When Th2Zr4H13 in Imm2 is calculated with DFT-r2SCAN, the average volume per atom is 10.1 Å3/atom.

We ran r²SCAN+rVV10 on Ge3As2Te2 in R-3m and found that its average volume per atom is 25.9 Å3/atom.

We ran r²SCAN+U+rVV10 on VF4 in Cmme and found that its average volume per atom is 17.0 Å3/atom. When VF4 (P21/c) is measured, the volume is 12.83 Å³/atom (diffraction).

We ran DFT-r2SCAN on BaSrZn2Sn2 in P-6m2 and found that its average volume per atom is 30.1 Å3/atom.

When IrZn in P6_3/mmc is calculated with DFT-r2SCAN, the average volume per atom is 13.8 Å3/atom.

We ran DFT-r2SCAN on LaPtZn in Pnma and found that its average volume per atom is 21.4 Å3/atom.

We ran DFT-PBE on potassium hexafluororhenate(IV) (K2ReF6) in P-3m1 and found that its average volume per atom is 16.2 Å3/atom. In experiments on it, the volume is 15.34 Å³/atom (diffraction).

We ran r²SCAN+U on Rb2LiVCl6 in R-3m and found that its average volume per atom is 25.1 Å3/atom.